Simulation summary

Task: estimate the DFT (r2SCAN) result for scheelite lanthanum orthoniobate (ε_[001] = +3%, uniaxial).
Answer: static dielectric constant ε0 16.6
Experiment gives unstrained LaNbO4 (C2/c) a static permittivity of 19.3 (ceramic, microwave frequency).

Task: estimate the hybrid DFT (HSE06) result for tetragonal LaTi2PdIr (#107).
Answer: bulk modulus B 121 GPa

Q: What does DFT (PBEsol) give for WSi2 (Fddd)?
A: The volume is 13.3 Å³/atom.
When WSi2 (I4/mmm) is measured, the volume is 13.48 Å³/atom (diffraction).

Q: What does HSE06+D3(BJ) give for orthorhombic PtAsO2F6 (#65)?
A: The net magnetization is 0.10 μB/atom.

Task: estimate the DFT-LDA result for wurtzite SiGe (#186) (sheared by +3.6% between the [11-20] and [0001] axes).
Answer: strain energy 3.891 meV per atom and shear stress 1.670 GPa

Q: What does DFT (PBEsol) give for rhombohedral LiCNS (#160)?
A: The formation energy is -0.34 eV per atom.

Task: estimate the DFT-LDA result for rhombohedral AsSb3Se4Te2 (#160) (remark: doubtful: the gap is so narrow that the bands may be inverted).
Answer: direction-averaged hole mass mh (harmonic mean) 0.272 m_e

Task: estimate the DFT (r2SCAN) result for orthorhombic CsCuSe (#63) (ε_[100] = +1.2%, uniaxial).
Answer: min. optical phonon freq. at Γ (imag. as negative) 21.98 cm⁻¹, average electronic part of the relative permittivity 4.020 and orientationally averaged refractive index in the long-wavelength limit 2.005

Q: What does HLE17 give for tetragonal Y3Sc2GaN6 (#123)?
A: The CBM effective mass is 0.32 m_e.

Q: What does DFT (r2SCAN) give for tetragonal AuAlTe2 (#122) (remark: without LO-TO splitting)?
A: The highest phonon wavenumber at q = 0 (without LO–TO splitting) is 310 cm⁻¹.

Task: estimate the HISS+SOC result for orthorhombic Sn3HfO8 (#65).
Answer: computed band gap 5.13 eV

Q: What does SCAN+rVV10 give for monoclinic YInCu2O4 (#10)?
A: The computed band gap is 1.56 eV.